AlPS₂SeTe (space group P1), 1 + 1 superlattice / HSE06 / calculated energy gap: 2.0 eV
CdIn₂Ni₉ (space group P3̄m1) / HISS (remark: doubtful: the cell isn't fully relaxed) / calculated energy gap: 0.0 eV
Ba2CuO2Se (space group P4/mmm) / PBEsol / calculated energy gap: 0.0 eV
NbCoAg (space group P63/mmc) / HSE06 / calculated energy gap: 0.0 eV
K2NiF4-type Ba₂O₄Sn, +1% uniaxial strain along [001] / DD-RSH-CAM / calculated energy gap: 5.6 eV
As₃Sc₄Se (space group Cmmm) / r²SCAN+rVV10 / calculated energy gap: 0.0 eV
HfO2 (space group Pca21) / LDA / calculated energy gap: 4.3 eV; vs observed: HfO2 (phase not stated): band gap 6.0 eV (gate dielectric)
Cu₄FeS₄ (space group I4̄2m) / HISS / calculated energy gap: 0.0 eV
PtTi₂ (space group I4/mmm) / HISS+SOC / calculated energy gap: 0.0 eV
LiF (space group Fm-3m) / PBEsol+D3(BJ) / calculated energy gap: 9.3 eV; vs observed: band gap 13.6 eV (NaCl structure)
Cu₆S₄Se₄SnW (space group Imm2) / HSE06 / calculated energy gap: 1.4 eV
AlBBa₂MgO₆ (space group R3m) / LMBJ / calculated energy gap: 5.7 eV
NaSe₂Tl (space group R3̄m) / HSE06 / calculated energy gap: 0.8 eV
SnPS3 (space group R-3), -1% uniaxial strain along [11-20] / HSE06 / calculated energy gap: 2.1 eV
wakefieldite (O₄VY), -1.5% biaxial strain in the (001) plane / DD-r²SCANH / calculated energy gap: 5.5 eV; vs observed: O4VY (I41/amd): optical gap 3.78 eV (at an unstated temperature, by optical absorption, on a single crystal)
Ge₃In₄O₁₄Si (space group R3̄m) / HSE06 / calculated energy gap: 3.1 eV
Cd3Al2Te6 (space group R3) / HSE06 / calculated energy gap: 2.1 eV
Au2Cu2SnIn (space group I4mm) / HSE06 / calculated energy gap: 0.0 eV
AuC₄CuRb₂ (space group Pmmm) / evGW@r²SCAN / calculated energy gap: 3.9 eV
CaFe₃Si₆Sr₂ (space group C2/m) / vdW-DF3-opt2 / calculated energy gap: 0.0 eV
MgZn2S3 (space group I-4m2) / B1WC / calculated energy gap: 3.5 eV
Sn3Ge2S10 (space group P-3m1), -2.4% biaxial strain in the (0001) plane, other dimensions held / HSE06 / calculated energy gap: 1.4 eV
AsBaMn (space group P4/nmm) / r²SCAN+D3(BJ) (remark: doubtful: it relaxed to a cell whose proportions differ from the given one's by over 8%) / calculated energy gap: 0.0 eV
ZrIrCu (space group Cmcm), at 20 GPa / AM05 / calculated energy gap: 0.0 eV
HfZr3O8 (space group Pmm2) / r²SCAN50 / calculated energy gap: 9.1 eV
TiW2Pt2Al3 (space group P4mm) / HSE06 / calculated energy gap: 0.0 eV
GeNbNi (space group P4/nmm) / LAK / calculated energy gap: 0.0 eV
As₄CdWZn₂ (space group I4̄2m) / HSE06 / calculated energy gap: 0.0 eV
Mo₂TaW₂ (space group I4/mmm) / HSE06 / calculated energy gap: 0.0 eV
CaP₂ (space group P2₁/m) / HSE06 / calculated energy gap: 0.0 eV
AlCoHfRu (space group F4̄3m) / PBEsol+SOC / calculated energy gap: 0.0 eV
HgMg3S3Te (space group R3m) / HISS / calculated energy gap: 1.2 eV